DFT results

We ran WC on a neutral In-on-Ga antisite (site 4 of 4) in InGa4Al2Sb7 (space group Cm) (42-atom cell, from the pure elements) (remark: doubtful: it includes the strain energy of another functional's geometry) and found that its formation energy is 0.19 eV.
We ran HSE06+D3(BJ) on a (11-20) slab of wurtzite magnesia (space group P6_3mc) (9.9 Å film) and found that its computed band gap is 4.64 eV. As measured, bulk MgO (Fm-3m) has a band gap of 7.7 eV (direct, optical).
We ran TPSS on a (111) slab of Sr2FeH6 (space group Fm-3m) (4.3 Å film) (remark: doubtful: it includes the strain energy of another functional's geometry) and found that its surface energy is 0.49 J/m².
We ran HSE06@PBE on the (11-20) surface of InAl2P2As (space group P3m1) (8.0 Å film) and found that its computed band gap is 1.87 eV.
We ran PBEsol+D3(BJ) on a (100) slab of GaAl4P5 (space group I-4) (8.7 Å film) (remark: doubtful: it includes the strain energy of another functional's geometry) and found that its surface energy is 1.77 J/m².
When FeNi6 (space group C2/m) is calculated with EAM (force field), the bulk modulus is 169 GPa.
When PdCuSi2Ge2 (space group R3m) is calculated with PET-OMat-S (machine-learned potential), the volume is 16.8 Å³ per atom.
We ran DFT (PBE) on LuAu2In (space group Fm-3m) and found that its lattice constant a is 6.933 Å. Experiment gives LuAu2In (Fm-3m) a = 6.822 Å (diffraction).